Calculated properties

1. ordered Zr<sub>0.5</sub>Ti<sub>0.5</sub>O<sub>2</sub> (space group Pmn2<sub>1</sub>): optB88-vdW (remark: doubtful: it includes the strain energy of another functional's geometry) formation energy per atom -3.4 eV/atom [measured: ZrTiO4 (Pbcn): formation enthalpy -2024.1 kJ/mol (298 K)]
2. Ag1 In1 Li1 Pd1 (space group F-43m), (110) surface plane, film thickness 4.5 Å: PBEsol DOS within ~0.2 eV of E<sub>F</sub> 0.311 states/eV per atom
3. WP2 (space group C2/m), (110) surface, 8.7 Å film: LDA work function Φ 5.0 eV
4. C2 Ca1 (space group Cmcm), (001) surface plane, film thickness 7.1 Å: SevenNet-l3i5 (machine-learned potential) surface energy per unit area 0.5 J/m2
5. graphite (C) (space group P6<sub>3</sub>/mmc), free-standing 2D crystal, 3-layer: HSE06 work function Φ 4.4 eV [measured: C (bilayer graphene on H-terminated SiC, P63/mmc): work function 4.92 eV (few layers, 2 layers, frequency-modulated Kelvin probe force microscopy)]
6. Co1 Ni1 Pd1 (space group I4mm): EAM (force field) (remark: without LO-TO splitting) top zone-centre optical mode 255 cm-1
7. Bi1 Sb3 Te6, free-standing 2D crystal: SCAN electron affinity 4.2 eV
8. Bi2 Sb4 Se6 Te3 (space group C2/m), free-standing 2D crystal, 1L: PBEsol+D3(BJ) electron affinity 4.5 eV
9. Cd1 Co1 O2 (space group R-3m): PBEsol lowest zone-centre optic mode frequency (negative when imaginary) 122.1 cm-1
10. In4 Pb3 Sn1 (space group I-42m): rev-vdW-DF2 (remark: doubtful: it includes the strain energy of another functional's geometry) formation energy per atom 0.1 eV/atom
11. Hf2 O8 Ti1 Zr1 (space group C222): PBE+U V/N 14 Å³/atom
12. ordered Hf<sub>0.75</sub>Zr<sub>0.25</sub>N (space group Imm2): PBE (remark: doubtful: it includes the strain energy of another functional's geometry) formation energy per atom -1.9 eV/atom